When Fe$_2$Co$_3$Pt in P4mm, No. 99 is calculated with r²SCAN+rVV10, the calculated VBM–CBM gap is 0.00 eV.

When CuTe2S in Cm (on the lattice of AgTe2S) is calculated with HSE06, the calculated VBM–CBM gap is 0.00 eV.

We ran HSE06 on rock-salt RbI in Fm-3m and found that its calculated VBM–CBM gap is 4.93 eV. Measurements on RbI (Fm-3m) find a band gap of 6.1 eV (rocksalt).

When InAl2N3 in P3m1 (+1.5% uniaxial strain along [0001]) is calculated with DD-RSH-CAM, the calculated VBM–CBM gap is 2.48 eV.

When Ba$_2$SrZn in P4mm, No. 99 is calculated with HSEsol+SOC, the calculated VBM–CBM gap is 0.00 eV.

We ran optPBE-vdW on ordered Zn$_{0.5}$Cd$_{0.5}$S in I$\bar{4}$2d, No. 122 and found that its calculated VBM–CBM gap is 1.36 eV.

When SbAsP$_2$ in Cm, No. 8 is calculated with r²SCAN+D4, the calculated VBM–CBM gap is 0.00 eV.

We ran PBE0 on Zr3SnO8 in P-43m and found that its calculated VBM–CBM gap is 6.55 eV.

When Zn$_2$SiGeSe$_6$ in R3, No. 146 (uniaxial strain ε = +1.5% along [0001]) is calculated with HSE06+D3(BJ), the calculated VBM–CBM gap is 1.03 eV.

When Cu$_2$ZnI$_4$ in P$\bar{4}$2m, No. 111 is calculated with HSE06, the calculated VBM–CBM gap is 2.75 eV. In the lab, Cu2ZnI4 (I-42m) shows a band gap of 3.1 eV (film, optical absorption).

We ran TASK on delafossite copper indium oxide (uniaxial strain ε = +1.5% along [11$\bar{2}$0]) and found that its calculated VBM–CBM gap is 1.25 eV.

We ran HSE06 on Ba$_3$Sb$_2$O$_8$ in R$\bar{3}$m, No. 166 (under biaxial strain of -1.2% in the (0001) plane) and found that its calculated VBM–CBM gap is 4.77 eV.

We ran TASK on CdZnSi2As4 in I-4 (-1% biaxial strain in the (100) plane) and found that its calculated VBM–CBM gap is 1.99 eV.

When Mg2GeSiN4 in I-4 is calculated with evGW0@r²SCAN, the calculated VBM–CBM gap is 4.99 eV.

When NbPdGeSi in Pmn21 is calculated with optB86b-vdW, the calculated VBM–CBM gap is 0.00 eV.

We ran HSE06+D3(BJ) on BSe in R-3m (on the lattice of BS) (remark: doubtful: a control may not isolate what it is meant to, or may not be quite as described) and found that its calculated VBM–CBM gap is 2.75 eV.

When AgCdSn in I4mm, No. 107 is calculated with LDA, the calculated VBM–CBM gap is 0.00 eV.

We ran HSE06 on In$_5$N$_2$P$_3$ in R3m, No. 160 and found that its calculated VBM–CBM gap is 0.00 eV.

We ran HSE06 on SrAuSi in P$\bar{6}$m2, No. 187 and found that its calculated VBM–CBM gap is 0.00 eV.

We ran r²SCAN+D3(BJ) on skippenite (Bi2Se2Te) in R-3m and found that its calculated VBM–CBM gap is 0.99 eV. Experiment gives Bi2Se2Te (alloy, R-3m) a band gap of 0.25 eV (ARPES at 10-80 K).

When KI$_2$ in C2/m, No. 12 is calculated with BLYP, the calculated VBM–CBM gap is 1.59 eV.

We ran GW (G0W0@HSE06) on RbAlAsH in P3m1 and found that its calculated VBM–CBM gap is 3.57 eV.

When Hg$_2$SnSiAs$_4$ in I$\bar{4}$, No. 82 (under biaxial strain of +2% in the (001) plane) is calculated with r2SCAN, the calculated VBM–CBM gap is 0.00 eV.

We ran HISS on IrRh$_2$ in P$\bar{3}$m1, No. 164 and found that its calculated VBM–CBM gap is 0.00 eV.

We ran LDA on VBiO5 in C2/c (-0.75% biaxial strain in the (001) plane) and found that its calculated VBM–CBM gap is 0.77 eV.

When YZnIn$_2$ in C2/m, No. 12 is calculated with HSE06, the calculated VBM–CBM gap is 0.00 eV.

When In2Al2N3P in C2 is calculated with mBJ, the calculated VBM–CBM gap is 1.40 eV.

When Cu$_2$SnGeO$_6$ in Pmm2, No. 25 is calculated with r²SCAN+D3(BJ) (remark: not the ground state), the calculated VBM–CBM gap is 0.80 eV.

We ran HSE06 on KGaAsH in P3m1, No. 156 and found that its calculated VBM–CBM gap is 1.93 eV.

When ReAlSn in I4mm is calculated with HSEsol, the calculated VBM–CBM gap is 0.90 eV.

When SnHfSSe$_3$ in P3m1, No. 156 is calculated with LDA, the calculated VBM–CBM gap is 0.18 eV.

We ran HSE06 on D022 tantalum trialuminide (under biaxial strain of -1.5% in the (100) plane) and found that its calculated VBM–CBM gap is 0.00 eV. Measurements on unstrained TaAl3 (I4/mmm) find a band gap of 0 eV (metallic, no gap).